formula & space group & system & measured & functional & remark & result \\
\hline
chalcopyrite MgSiAs2 & I-42d & +3% biaxial strain in the (001) plane & - & PBEsol & without LO-TO splitting & highest zone-center phonon 388 cm-1 \\
La2C & P-3m1 & - & - & HSE06 & - & calculated band gap 0.00 eV \\
ZnAu2Sc2Mg3 & P-4m2 & - & - & BLYP & doubtful: it includes the strain energy of another functional's geometry & formation energy -0.53 eV/atom \\
ZnCd4S2Te3 & R3m & - & - & PBEsol & - & lowest optical phonon at the zone centre (negative if imaginary) 22.62 cm⁻¹ \\
Al4GaN2P3 & I-4m2 & - & - & HSE06 & - & calculated band gap 0.57 eV \\
In4BAs2PSb2 & Cm & - & - & MACE-MPA-0 (machine-learned potential) & - & volume 27.8 Å³/atom \\
Fe2CaI6 & C2/m & lattice fixed to that of PbFe2I6 & - & r²SCAN+rVV10 & - & mean distance to the nearest neighbour 2.865 Å; mean distance from the Ca site to its 6 nearest neighbours 3.110 Å \\
Al2At3 & I41/amd & - & - & HSE06 & - & volume 37.2 Å³/atom \\
Tl2MgCaCl6 & R-3 & - & - & GAM & - & calculated smallest direct gap 4.454 eV \\
NaK3Cs2H4F2 & C2 & (001) biaxial strain, ε = +1% & - & PBEsol & without LO-TO splitting & highest zone-center phonon 866 cm-1 \\
ZnLiAu4Cd2Ba2 & C222 & - & - & PBEsol & - & bulk modulus 56 GPa \\
Zr2CaSeO8 & Cmmm & - & - & MACE-MPA-0 (machine-learned potential) & - & formation energy -2.44 eV/atom \\
ordered Ga0.8Al0.2Sb & Imm2 & - & Ga0.8Al0.2Sb (alloy, F-43m): band gap 0.94 eV (300 K, cast ingot, p-type 8.6e17 to 2.8e18 cm-3, optical) & HSE06 & - & calculated smallest direct gap 0.994 eV; hole mass (harmonic mean over directions) 0.107 m_e \\
Ti2ZrSSe5 & Cm & - & - & r²SCAN+D3(BJ) & - & density 4.988 g/cm³; mean distance to the nearest neighbour 2.514 Å; lattice constant a 6.255 Å; lattice constant b 10.81 Å; lattice constant c 6.046 Å; β of the conventional cell 90.48 ° \\
HgZnBe2S4 & P-42m & (001) biaxial strain, ε = +0.5% & - & PET-OMAD-S (machine-learned potential) & without LO-TO splitting & highest zone-center phonon 538 cm-1 \\
Nb4GeSn3 & P-43m & - & - & PET-OMat-S (machine-learned potential) & without LO-TO splitting & highest zone-center phonon 259 cm-1 \\
Bi2O2S & P-3m1 & - & - & LAK & doubtful: it includes the strain energy of another functional's geometry & formation energy -1.03 eV/atom \\
SnTi3 & Cmcm & - & a = 5.87, b = 10.37, c = 4.76 Å (93 K, powder X-ray diffraction, on the paper's own axes); SnTi3 (P63/mmc): density 6 g/cm³ & r2SCAN & - & lattice constant a 5.733 Å; lattice constant b 10.49 Å; lattice constant c 4.735 Å; density 6.117 g/cm³; mean distance to the nearest neighbour 2.818 Å \\
Ni3Al & Fm-3m & - & - & AM05 & - & volume 11.0 Å³/atom \\
Sc4PdNi2Cu & R-3m & - & - & PBEsol & - & density of states within about 0.2 eV of the Fermi level 0.656 states/eV per atom; shear modulus (Hill average) 46.63 GPa; Young's modulus (Hill average) 123.3 GPa; elastic constant C11 177.3 GPa; elastic constant C12 85.86 GPa; elastic constant C13 81.98 GPa \\
Ag4S3O3 & P1 & - & - & TM & - & calculated band gap 0.23 eV \\
Sn2Cu2Ni3Co & Fmmm & at 6 gigapascals & - & HISS & - & density of states within about 0.2 eV of the Fermi level 0.210 states/eV per atom \\
Bi2SrBaS5 & Cm & - & - & WC & doubtful: it includes the strain energy of another functional's geometry & formation energy -1.13 eV/atom \\
ZnLuIn & P-62m & lattice fixed to that of MgLuZn & - & AM05 & - & calculated band gap 0.00 eV \\